monoclinic Cu₅CoPt₄ in C2/m
functional: r2SCAN
theoretical density: 14.56 g/cc
mean nearest-neighbour (NN) spacing: 2.600 angstrom
lattice parameter along the a axis: 13.62 angstrom
b: 3.798 angstrom
c-axis lattice parameter: 5.272 angstrom
cell angle beta (conventional cell): 104.5 deg

tetragonal Cu₃NiPt₄ in P4/mmm, +3% axial strain in the [100] direction
functional: EAM (force field)
V/N: 12.8 Å³ per atom

tetragonal WMoB in P4/mbm
functional: LDA
density of states within about 0.4 eV of the Fermi energy: 0.581 states/eV per atom

Sr2MnWO6 in P21/c
functional: TASK
remark: not the ground state
total magnetic moment per atom: 0.50 Bohr magnetons per atom

D022 Pd₃Nb in I4/mmm, under biaxial strain of -3% in the (110) plane
functional: r2SCAN
V/N: 14.8 Å³ per atom
measured: unstrained Pd3Nb (I4/mmm): volume 14.90 Å³/atom (diffraction)

triclinic ordered InTe₀.₂₅Se₀.₂₅S₀.₅ in P1
functional: SevenNet-0+D3(BJ) (machine-learned potential)
V/N: 29.5 Å³ per atom

triclinic K₂H₄CoS₂O₁₀ in P1̄
functional: HSE06
highest spin magnetic moment among all atomic sites: 2.748 μB
50th-percentile optical transition energy: 16.97 eV

Nb7Ge in I4/mmm, +3% uniaxial strain along [110], other dimensions held
functional: PET-OMat-S (machine-learned potential)
strain energy E_s: 9.658 meV atom⁻¹
axial stress under uniaxial loading (tensile positive): 5.587 GPa

trigonal WTa₂SiC₄ in P3m1
functional: HSE06
remark: doubtful: it includes the strain energy of another functional's geometry
formation enthalpy: 0.18 eV per atom

cubic ZrTlAg₃S₄ in P4̄3m, under biaxial strain of +1% in the (001) plane
functional: SevenNet-l3i5 (machine-learned potential)
strain energy E_s: 0.729 meV atom⁻¹
avg. in-plane stress (+ = tension): 0.411 GPa

TiPtAl2 in P4/mmm
functional: PET-OMat-S (machine-learned potential)
elastic constant C44: 95.72 GPa
ν_VRH: 0.324
longitudinal wave velocity of the polycrystalline aggregate: 5.021 km s⁻¹
speed of sound (shear waves, polycrystal): 2.561 km s⁻¹
Debye temperature Θ_D from the average sound velocity: 342.6 K

tetragonal SnCdBeO₄ in I4̄
functional: PBEsol
static relative permittivity: 9.1

tetragonal InCu₂BS₄ in I4̄
functional: PBEsol
V/N: 17.1 Å³ per atom

trigonal Ag₃Ni₄Ir in P3m1
functional: PBEsol+DMFT
maximum long-time d-shell magnetic moment in the paramagnetic phase: 0.399 μB
largest unscreened (instantaneous) d-shell local moment: 1.053 μB
quasiparticle mass renormalisation: 2.261

trigonal Al₄Cu₅Pt in P3m1
functional: r2SCAN
lattice parameter along the a axis: 2.712 angstrom
c-axis lattice parameter: 21.23 angstrom
theoretical density: 7.623 g/cc
mean nearest-neighbour (NN) spacing: 2.573 angstrom
minimum first-shell distance around Al: 2.531 angstrom
longest Al–neighbour distance in the first coordination sphere: 2.866 angstrom

trigonal BiAlO₃ in P3̄m1
functional: r2SCAN
hole conductivity effective mass (directional harmonic mean): 1.372 m_e

orthorhombic SnSc₂MgN₄ in Pmm2
functional: r2SCAN+SOC
hole conductivity effective mass (directional harmonic mean): 0.352 m_e

CrIn12 in Im-3
functional: HSE06
remark: not the ground state
density of states within about 0.4 eV of the Fermi energy: 0.406 states/eV per atom
spin polarization P close to the Fermi level: -5.54 %
highest spin magnetic moment among all atomic sites: 4.334 μB

LaRu2Si in Cmcm
functional: vdW-DF-cx
density of states within about 0.2 eV of the Fermi energy: 0.638 states/eV per atom

CsCoCl3 in P63/mmc
functional: r2SCAN
highest spin magnetic moment among all atomic sites: 2.620 μB
measured: ordered moment 3.11 μB (single crystal, for Co, neutron diffraction)

monoclinic Pt₂ZrSe₆ in C2/m
functional: r2SCAN+D3(BJ)
V/N: 22.8 Å³ per atom

rhombohedral ZrMnY₂S₆ in R3, under biaxial strain of +0.8% in the (101̄0) plane
functional: HSE06
c-axis lattice parameter: 18.01 angstrom
theoretical density: 3.704 g/cc
mean nearest-neighbour (NN) spacing: 2.572 angstrom
minimum first-shell distance around Zr: 2.522 angstrom
longest Zr–neighbour distance in the first coordination sphere: 2.623 angstrom
out-of-plane strain normal to (101̄0): -0.794 %

tetragonal Hf₃Ge₂ in P4/mbm, +2.25% shear, axes [001] and [110]
functional: PBEsol
density of states within about 0.2 eV of the Fermi energy: 0.691 states/eV per atom
strain energy E_s: 3.255 meV atom⁻¹
shear stress: 2.509 GPa

cubic GaAuLaCa in F4̄3m
functional: SCAN+rVV10
V/N: 24.9 Å³ per atom

monoclinic HgAg₂SiSe₃Te in Cm
functional: r2SCAN
formation enthalpy: -0.26 eV per atom

monoclinic ordered In₂.₅Ga₀.₅NAs₂ in Cm
functional: r2SCAN
minimum first-shell distance around As: 2.533 angstrom
longest As–neighbour distance in the first coordination sphere: 2.811 angstrom

Cu2CrSiSe4 in Pmn21, +3.6% biaxial strain in the (100) plane, other dimensions held
functional: PET-OMat-S (machine-learned potential)
strain energy E_s: 21.98 meV atom⁻¹
avg. in-plane stress (+ = tension): 4.145 GPa

In2Sb4N3P3 in P3m1
functional: TASK
computed E_g: 0.00 eV

hexagonal ordered InTe₀.₅Se₀.₅ in P6̄m2, P6̄m2-ordered, unlike-pair fraction 0%
functional: PET-MAD-S 1.6+D3(BJ) (machine-learned potential)
Hill-averaged shear modulus G_H: 15.27 GPa
Hill Young's modulus E_H: 38.59 GPa
elastic constant C11: 61.54 GPa
elastic constant C12: 20.60 GPa
elastic constant C13: 12.88 GPa
elastic constant C33: 37.96 GPa

tetragonal Sn₃AgAu₄Sr₂ in P4̄m2
functional: r2SCAN
V/N: 24.6 Å³ per atom

cubic tin disulfide in Fd3̄m
functional: HSE06
V/N: 23.5 Å³ per atom

NbWMoSe6 in Cm
functional: rVV10
V/N: 21.7 Å³ per atom